Computed values

## SnSiO4 in I-4, -3.6% uniaxial strain along [100], other dimensions held
DFT-LDA results
calculated Eg (direct): 3.478 eV

## B5N3PAs in Imm2
DFT (PBEsol) results
calculated Eg (direct): 0.170 eV

## Al3BP3Sb in Amm2
HSEsol+SOC results
calculated Eg (direct): 1.394 eV

## HfO2 (hafnium oxide) in Pca21
r2SCAN meta-GGA results
calculated Eg (direct): 5.165 eV
experimental value: HfO2 (monoclinic, P21/c): smallest direct gap = 5.61 eV (powder, 300 K, diffuse reflectance)

## Ca3Se2Te in P-3m1, 3 GPa
DFT-LDA results
calculated Eg (direct): 2.028 eV

## Hf3S5Se in Cm
HSE06+D3(BJ) results
calculated Eg (direct): 1.549 eV
mh* (harmonic average over directions): 0.530 m0
experimental value: Hf3S5Se (alloy, P-3m1): band gap = 1.73 eV (300 K, optical absorption edge)

## Ca3PCl3 perovskite
HSE06 hybrid DFT results
calculated Eg (direct): 2.777 eV

## chalcopyrite LiInSe2 in I-42d
WC results
calculated Eg (direct): 1.568 eV
experimental value: LiInSe2 (Pna21): band gap = 2.86 eV